Calculated properties

Formula, Space group, Method, Remark, Energy of formation [eV per atom], measured
delta2-molybdenum mononitride, -, DFT-PBE, doubtful: it includes the strain energy of another functional's geometry, -0.32, MoN (phase not stated): formation enthalpy -70 kJ/mol
SrCaCd4Sb4, "C2/m, #12", MACE-MPA-0 (machine-learned potential), -, -0.49, -
Ce2NiSi3, "P-6m2, #187", DFT-PBEsol, -, -0.75, -
RbNa3H4, Pm-3m, PET-MAD-S 1.6+D3(BJ) (machine-learned potential), -, -0.17, -
Mo2AsP, Pmn21, DFT-PBEsol, -, -0.48, -
ordered In0.75Ga0.25Te, "P-1, #2", PET-OMat-S (machine-learned potential), -, -0.28, -
rocksalt europium(II) oxide, -, DFT (r2SCAN), doubtful: it includes the strain energy of another functional's geometry, -3.04, "formation enthalpy -589.9 kJ/mol (cubic, 298 K)"
NiSb2Te4, "R-3m, #166", rev-vdW-DF2, -, -0.07, -
beta-AlGaO3, -, DFT-PBEsol, -, -2.51, -
Fe2Co2NiPt3, I4mm, DFT-PBEsol, -, -0.06, -
Ge4S2TeSe, "Cm, #8", rev-vdW-DF2, -, -0.25, -
ordered Mg0.5Zn0.5O, "P3m1, #156", BLYP, doubtful: it includes the strain energy of another functional's geometry, -2.26, -
TiWN, "Cm, #8", DFT (LDA), -, -1.17, -
B2 RuTi, "Pm-3m, #221", DFT-PBEsol, doubtful: it includes the strain energy of another functional's geometry, -0.72, formation enthalpy -154 kJ/mol (calorimetry)
AgCuAl, "Imm2, #44", MACE-MPA-0 (machine-learned potential), -, -0.10, -
BaSrPbHfO6, F-43m, MACE-MPA-0 (machine-learned potential), -, -2.66, -
disodium tellurite, "P-3, #147", DFT-PBEsol, -, -1.51, "Na2TeO3 (P21/c): formation enthalpy -1003 kJ/mol, or -1.733 eV/atom"
MgPt3N3F3, "Pm, #6", DFT-PBE, -, -0.45, -
TiTaV2O8, P2/m, DFT-PBEsol, -, -2.72, -
In2Al5PAs6, Cm, DFT-PBE, -, -0.42, -
HfGeTe4, "Cmc21, #36", PET-OMAD-S (machine-learned potential), -, -0.47, -
BiSb3Se6, "Cm, #8", MACE-MPA-0+D3(BJ) (machine-learned potential), -, -0.34, -
cesium lead trichloride, "Pnma, #62", DFT-PBE, doubtful: it includes the strain energy of another functional's geometry, -1.57, -
ordered W0.6Mo0.4, "C2/m, #12", PET-OMAD-S (machine-learned potential), -, -0.01, -
zinc germanium dinitride, "R3m, #160", SevenNet-0 (machine-learned potential), -, -0.08, -
ordered BaSe1.5S0.5, "P1, #1", DFT-PBE, -, -1.42, -
Zr2TiC3, "Immm, #71", DFT-PBEsol, doubtful: it includes the strain energy of another functional's geometry, -0.85, -
ordered Hf0.5Zr0.5H2, "C2/m, #12", DFT-PBE, -, -0.53, -
K4SnI6, "Pbam, #55", PET-OMat-S+D3(BJ) (machine-learned potential), -, -1.48, -
Al5GaP2As3Sb, "Cm, #8", DFT-PBEsol, -, -0.36, -
HfCoNiSi2, P4/nmm, PET-OMat-S (machine-learned potential), -, -0.75, -
Cs4LiAgV2O8, "Cm, #8", r²SCAN+rVV10, doubtful: it includes the strain energy of another functional's geometry, -2.28, -